Computed values

formula & space group & system & functional & remark & result & measured \\
\hline
monoclinic BaZnGeS4 & P21/m & - & DFT-r2SCAN & - & density 3.807 g/cm³; mean distance to the nearest neighbour 2.365 Å; lattice constant a 6.042 Å; lattice constant b 7.271 Å; lattice constant c 8.250 Å; β of the conventional cell 103.8 ° & - \\
hexagonal Mg3PN3 & P63/mmc & - & PET-OMAD-S+D3(BJ) (machine-learned potential) & - & volume 12.8 Å³ per atom & - \\
CdI2-type HfS2 & - & - & rev-vdW-DF2 & - & lowest optical phonon at the zone centre (negative if imaginary) 147.2 cm⁻¹ & - \\
monoclinic HfTaSnSe6 & Cm & at a pressure of 3 GPa & rev-vdW-DF2 & - & volume 22.9 Å³ per atom & - \\
cubic VGaF3 & Pm-3m & +2% biaxial strain parallel to (001) & DFT-HSE06 & - & largest spin moment on one atom 2.414 μB; energy relative to the unstrained cell 5.747 meV/atom; mean in-plane stress, positive in tension 3.083 GPa & - \\
rhombohedral Sc4PtAu2Ga & R-3m & - & r²SCAN+rVV10 & - & formation energy -0.94 eV per atom & - \\
orthorhombic Na2CdGeS4 & Pmn21 & - & DFT-r2SCAN & doubtful & hole mass (harmonic mean over directions) 1.587 m_e & - \\
tetragonal Mn3AuN & P-4m2 & - & DFT-PBEsol & - & largest spin moment on one atom 2.936 μB & - \\
3R-CuGaO2 & - & strained +1.12% in shear between [1-100] and [0001] & GW (G0W0@HSE06) & - & computed smallest direct gap 4.158 eV & unstrained CuGaO2 (Pna21): band gap 1.47 eV (powder, diffuse reflectance absorption edge) \\
orthorhombic ordered Hf0.5Zr0.5O2 & Cmmm & - & MACE-MPA-0+D3(BJ) (machine-learned potential) & - & energy relative to the I41/amd structure -4.67 meV/atom & - \\
trigonal ordered Ga0.5Al0.5P0.5As0.5 & P3m1 & -1.5% biaxial strain parallel to (0001) & DFT-PBEsol & doubtful & mean electronic relative permittivity 10.33; long-wavelength refractive index (mean over directions) 3.214 & - \\
orthorhombic C4H16Cl6N2Pt & Immm & - & HSE06+D3(BJ) & - & computed smallest direct gap 3.601 eV & - \\